Computed values

- Pb₂Zn₂SeTe₃ [P4̄m2, tetragonal], at a pressure of 6 GPa: r2SCAN (V − V0)/V0 -13.02 %
- C₂H₁₆Ga₉N [P2₁, monoclinic]: r2SCAN+D3(BJ) average electron effective mass 1.84 m_e
- Co2SSe [I-42d]: AM05 D(E) averaged from about 0.2 eV below to about 0.2 eV above EF 0.953 states/eV per atom
- Sc₄ZrFe₅ intermetallic [P4/mmm, tetragonal], at a pressure of 6 GPa: N12 (remark: doubtful) spin polarisation near the Fermi level -49.62 %
- Ca₂SrAl₂As₄ (calcium strontium aluminum arsenide) [C2/m, monoclinic]: PET-MAD-S 1.6 (machine-learned potential) K0 42 GPa
- Pt₃Ni intermetallic [P4/mmm, tetragonal], +1.6% uniaxial deformation along [001]: WC magnetization M 0.35 Bohr magnetons per atom
- Sr₂RhZnN (strontium rhodium zinc nitride) [P4/mmm, tetragonal]: r2SCAN E_f -0.50 eV per atom
- PtNi₂In intermetallic [I4̄m2, tetragonal]: PBEsol D(E) averaged from about 0.2 eV below to about 0.2 eV above EF 1.265 states/eV per atom, mean Fermi velocity ⟨vF⟩ 2.342 10⁵ m/s
- SrMoAsO₂ [P4/mmm, tetragonal]: PET-OMAD-S (machine-learned potential) G_Hill 69.11 GPa, Hill-averaged Young's modulus 178.0 GPa, C11 281.2 GPa, C12 143.2 GPa, C13 45.22 GPa, C33 248.9 GPa
- tetragonal dimolybdenum boride: PBEsol D(E) averaged from about 0.2 eV below to about 0.2 eV above EF 0.700 states/eV per atom
- Ta2MoO6 [P-31m]: revTPSS D(E) averaged from about 0.2 eV below to about 0.2 eV above EF 0.463 states/eV per atom, spin polarisation near the Fermi level -21.76 %, largest atomic spin magnetic moment 2.276 μ_B
- Pb2TiO4 [I4/mmm], at 6 GPa: RS-DDH theoretical lowest direct bandgap 2.450 eV
- Nb2Mo5 [C2/m]: PET-OMAD-S (machine-learned potential) E_f -0.09 eV per atom
- Nb₄Mn intermetallic [I4/m, tetragonal]: LDA D(E) averaged from about 0.2 eV below to about 0.2 eV above EF 0.913 states/eV per atom
- La3Cu4Sn4 [I-43m]: r2SCAN+rVV10 theoretical VBM–CBM gap 0.00 eV
- SnInBiTe₄ (tin indium bismuth telluride), ultrathin sheet, uniaxially strained by +1% along a shortest lattice vector: GW (G0W0 from PBE) theoretical VBM–CBM gap 0.51 eV
- CrMn2Pt [Fm-3m], on the lattice of CrMn2Co: vdW-DF-C09 (remark: doubtful) D(E) averaged from about 0.2 eV below to about 0.2 eV above EF 1.161 states/eV per atom, mean Fermi velocity ⟨vF⟩ 2.066 10⁵ m/s, spin polarisation near the Fermi level 13.48 %, largest atomic spin magnetic moment 3.118 μ_B
- HgZn₆Se₇ (mercury zinc selenide) [R3m, rhombohedral]: r2SCAN+SOC average electron effective mass 0.10 m_e
- trilead tetraoxide [Pbam, orthorhombic]: r2SCAN mean atomic volume 17.0 Å³/atom [experiment: Pb3O4 (P42/mbc): volume 18.20 Å³/atom (293 K, diffraction)]
- Hf₄InGa intermetallic [Cmmm, orthorhombic]: WC D(E) averaged from about 0.2 eV below to about 0.2 eV above EF 0.441 states/eV per atom
- Co5RhPt2 [P3m1]: MACE-MPA-0 (machine-learned potential) C44 21.69 GPa, νH 0.376
- monoclinic bismuth manganese trioxide [C2/c, monoclinic], non-spin-polarized: r2SCAN unit-cell parameter a 9.394 Å, unit cell dimension b 5.342 Å, c 9.496 Å, crystal density 9.250 g cm⁻³, average nearest-neighbor distance ⟨dNN⟩ 2.006 Å [experiment: BiMnO3 (perovskite): density 8.43 g/cm³ (from unit-cell volume); BiMnO3 (C2/c): a = 9.541, b = 5.613, c = 9.863 Å (polycrystal, 300 K, neutron powder diffraction, on the paper's own axes)]
- LiIBr₂ [P6₃/mmc, hexagonal]: r2SCAN hole effective mass mh* harmonically averaged over directions 1.146 m_e
- InYAl₂N₄ (indium yttrium aluminum nitride) [P3m1, trigonal], (0001) in-plane biaxial strain of -3%: GW (G0W0 from PBEsol) theoretical lowest direct bandgap 2.188 eV
- CsNa₂BiSe₄ (cesium sodium bismuth selenide) [I4̄2m, tetragonal]: vdW-DF-cx (remark: doubtful) hole effective mass mh* harmonically averaged over directions 0.677 m_e
- Ba₂IrO₄ (barium iridium oxide) [I4/mmm, tetragonal], (001) in-plane biaxial strain of -2%: rSCAN D(E) averaged from about 0.2 eV below to about 0.2 eV above EF 0.481 states/eV per atom
- γ-lithium orthophosphate, (010) biaxial strain, ε∥ = +3%, ε⊥ = 0: PBEsol theoretical VBM–CBM gap 5.49 eV [experiment: unstrained Li3PO4 (γ, Pnma): band gap 8.0 eV (single crystal)]
- Pd₃Pt₂Fe₃ intermetallic [R3̄m, rhombohedral], same cell size and shape as Co₃Pt₂Fe₃: HSE06 D(E) averaged from about 0.2 eV below to about 0.2 eV above EF 0.348 states/eV per atom, spin polarisation near the Fermi level -43.34 %, largest atomic spin magnetic moment 3.529 μ_B
- Na₂Pt₃O₄ (sodium platinum oxide) [Immm, orthorhombic]: MACE-MPA-0 (machine-learned potential) wavenumber of the lowest-lying optical phonon at the Brillouin zone centre (negative if imaginary) 57.71 cm⁻¹
- CrMoP₂ (chromium molybdenum phosphide) [P6̄m2, hexagonal], P6̄m2 configuration, 6% heteroatomic pairs: HSE06 (remark: doubtful: it includes the strain energy of another functional's geometry) energy relative to the P6̄m2 ordering with 12% unlike pairs 2.965 meV per atom
- InGa₅B₂N₈ [R3m, rhombohedral]: PBEsol hole effective mass mh* harmonically averaged over directions 0.643 m_e
- TaPd₃ intermetallic [Pmmn, orthorhombic]: HISS wavenumber of the lowest-lying optical phonon at the Brillouin zone centre (negative if imaginary) 92.06 cm⁻¹